compound & symmetry & system & functional & remark & result & lab value \\
\hline
silver iodide (AgI) & I-4m2 & neutral lithium interstitial defect, +3% biaxial strain in the (001) plane, 32-atom supercell & HSE06 & - & computed largest energy gap near the Fermi level 1.777 eV; computed highest occupied to lowest unoccupied eigenvalue gap 0.000 eV & undoped AgI (cubic): band gap = 2.8 eV \\
GaAlO3 & R32 & - & LDA & - & computed largest energy gap near the Fermi level 3.646 eV; computed highest occupied to lowest unoccupied eigenvalue gap 3.646 eV & GaAlO3 (alloy, R-3c): band gap = 6.45 eV (film, XPS energy-loss onset) \\
MnS & I-4m2 & Ga substituting for Mn, 1 in 16 & HSE06 & - & computed largest energy gap near the Fermi level 2.472 eV; computed highest occupied to lowest unoccupied eigenvalue gap 0.555 eV; total magnetic moment per cell 4 μ_B; highest spin moment of any atom 4.255 μ_B & - \\
GaAl4As5 & Imm2 & neutral arsenic vacancy (next to 4 Al), cell size N_atoms = 30 & HSE03 & - & computed largest energy gap near the Fermi level 0.455 eV; computed highest occupied to lowest unoccupied eigenvalue gap 0.000 eV & - \\
Ga4SeS3 & Imm2 & neutral S-on-Se antisite, 32-atom cell & r2SCAN+D3(BJ) & - & computed largest energy gap near the Fermi level 1.756 eV; computed highest occupied to lowest unoccupied eigenvalue gap 1.756 eV & - \\
WMo3S4Se4 & P3m1 & neutral selenium vacancy (site 1 of 4), cell size N_atoms = 36 & HSE06@PBE & - & computed largest energy gap near the Fermi level 0.799 eV; computed highest occupied to lowest unoccupied eigenvalue gap 0.799 eV & - \\
GaF3 & R-3c & - & HSE06@PBE & - & computed largest energy gap near the Fermi level 7.013 eV; computed highest occupied to lowest unoccupied eigenvalue gap 7.013 eV & band gap = 9.8 eV \\
Hf2GeSiO8 & C2 & indium dopant on a hafnium site (site 2 of 2), substituted fraction x = 1/4 & PBE & - & computed largest energy gap near the Fermi level 3.719 eV; computed highest occupied to lowest unoccupied eigenvalue gap 0.000 eV & - \\
K3Au3Sb2 & R-3m & cadmium dopant on a gold site, substituted fraction x = 1/12 & LDA & - & computed largest energy gap near the Fermi level 0.923 eV; computed highest occupied to lowest unoccupied eigenvalue gap 0.000 eV & - \\
Cd5S3Se2 & Cm & phosphorus dopant on a selenium site (site 1 of 2), substituted fraction x = 1/6 & r2SCAN & doubtful: the moment doesn't fit the electron count, so bands are partly filled on this k-mesh & computed largest energy gap near the Fermi level 0.892 eV; computed highest occupied to lowest unoccupied eigenvalue gap 0.000 eV & - \\
rhombohedral perovskite BiAlO3 & - & neutral antisite aluminum on the bismuth sublattice, cell size N_atoms = 40 & PBEsol & - & computed largest energy gap near the Fermi level 2.982 eV; computed highest occupied to lowest unoccupied eigenvalue gap 2.982 eV & - \\
GaAl2BN4 & Pm & neutral boron vacancy, cell size N_atoms = 32 & r2SCAN0 & - & computed largest energy gap near the Fermi level 3.117 eV; total magnetic moment per cell 1 μ_B; highest spin moment of any atom 0.332 μ_B & - \\
Ba2NaAgCu2O4 & P-1 & lead dopant on a copper site (6-fold site), substituted fraction x = 1/6 & HSE06 & - & computed largest energy gap near the Fermi level 1.297 eV; computed highest occupied to lowest unoccupied eigenvalue gap 1.297 eV; total magnetic moment per cell 1 μ_B; highest spin moment of any atom 0.073 μ_B & - \\
Mo2SeTe3 & P3m1 & neutral tellurium vacancy (site 1 of 3), cell size N_atoms = 24 & HSEsol & - & computed largest energy gap near the Fermi level 0.326 eV; computed highest occupied to lowest unoccupied eigenvalue gap 0.326 eV; total magnetic moment per cell 0.000 μ_B; highest spin moment of any atom 0.031 μ_B & - \\
WMoS4 & R3m & with +1% equibiaxial strain applied parallel to (0001) & rSCAN & - & computed largest energy gap near the Fermi level 0.784 eV; computed highest occupied to lowest unoccupied eigenvalue gap 0.784 eV & Mo0.5W0.5S2 (R3m): band gap = 2.2 eV (nanostructure, 1 layer, 295 K, scanning tunnelling spectroscopy) \\
ZrSnS4 & P3m1 & nitrogen dopant on a sulfur site (site 3 of 8), substituted fraction x = 1/24 & LDA & doubtful & computed largest energy gap near the Fermi level 0.367 eV & - \\
Cd3ZnS3Se & P3m1 & - & HSE06@PBE & - & computed largest energy gap near the Fermi level 1.972 eV; computed highest occupied to lowest unoccupied eigenvalue gap 1.972 eV & - \\
PbSrHfTiO6 & Pmm2 & - & PBEsol & - & computed largest energy gap near the Fermi level 2.401 eV; computed highest occupied to lowest unoccupied eigenvalue gap 2.401 eV & - \\
rhombohedral boron carbide & - & - & rev-vdW-DF2 & - & computed largest energy gap near the Fermi level 1.571 eV; computed highest occupied to lowest unoccupied eigenvalue gap 1.571 eV & band gap = 2.09 eV (optical measurements) \\
InGa2N3 & P3m1 & magnesium dopant on a gallium site (site 2 of 4), 8.33% Mg-doped & PBEsol & doubtful: the moment doesn't fit the electron count, so bands are partly filled on this k-mesh & computed largest energy gap near the Fermi level 0.705 eV; computed highest occupied to lowest unoccupied eigenvalue gap 0.000 eV & - \\
SnGeS4 & P3m1 & - & HSE06 & - & computed largest energy gap near the Fermi level 1.357 eV; computed highest occupied to lowest unoccupied eigenvalue gap 1.357 eV & - \\
GaAl4P2Sb3 & Cm & arsenic dopant on a phosphorus site (site 1 of 2), substituted fraction x = 1/6 & HSE06@PBE & - & computed largest energy gap near the Fermi level 0.912 eV; computed highest occupied to lowest unoccupied eigenvalue gap 0.912 eV & - \\
GeSi2N4 & Cc & aluminum dopant on a germanium site, substituted fraction x = 1/4 & PBEsol0 & doubtful: the moment doesn't fit the electron count, so bands are partly filled on this k-mesh & computed largest energy gap near the Fermi level 4.540 eV; computed highest occupied to lowest unoccupied eigenvalue gap 0.000 eV; total magnetic moment per cell 0.750 μ_B; highest spin moment of any atom 0.107 μ_B & - \\
R-niobium pentoxide & - & zirconium dopant on a niobium site, substituted fraction x = 1/8 & optB88-vdW & - & computed largest energy gap near the Fermi level 2.071 eV; computed highest occupied to lowest unoccupied eigenvalue gap 0.000 eV & undoped Nb2O5 (amorphous): band gap = 3.4 eV \\
willemite-II silicon nitride & I-43d & - & HSE06@PBE & - & computed largest energy gap near the Fermi level 5.588 eV; computed highest occupied to lowest unoccupied eigenvalue gap 5.588 eV & Si3N4 (amorphous): band gap = 5.0 eV (approximate value) \\
rock-salt LiBr & Fm-3m & - & HSE06 & - & computed largest energy gap near the Fermi level 6.168 eV; computed highest occupied to lowest unoccupied eigenvalue gap 6.168 eV & band gap = 7.6 eV \\
Na3BiO4 & P2/c & - & optB88-vdW & - & computed largest energy gap near the Fermi level 2.240 eV; computed highest occupied to lowest unoccupied eigenvalue gap 1.235 eV & band gap = 2.61 eV (monoclinic, powder) \\
Li2ZnSnO4 & C2/m & magnesium dopant on a lithium site, 12.5% Mg-doped & PW91 & - & computed largest energy gap near the Fermi level 1.812 eV; computed highest occupied to lowest unoccupied eigenvalue gap 0.000 eV & - \\
β-lead(II) oxide & Pbcm & gallium dopant on a lead site, substituted fraction x = 1/16 & r2SCAN+rVV10 & - & computed largest energy gap near the Fermi level 1.150 eV; computed highest occupied to lowest unoccupied eigenvalue gap 1.150 eV & undoped PbO (massicot, Pbcm): band gap = 2.8 eV \\
boron nitride (BN) & - & two-dimensional crystal, +1.6% in-plane biaxial strain & PBE & - & computed largest energy gap near the Fermi level 4.565 eV; computed highest occupied to lowest unoccupied eigenvalue gap 4.565 eV & - \\
Ga5ScN6 & R3 & neutral O interstitial, 24-atom cell & PBEsol & - & computed largest energy gap near the Fermi level 1.874 eV; computed highest occupied to lowest unoccupied eigenvalue gap 1.874 eV & - \\
YTiAl2O6 & R3 & - & B3LYP & doubtful & computed largest energy gap near the Fermi level 2.854 eV & - \\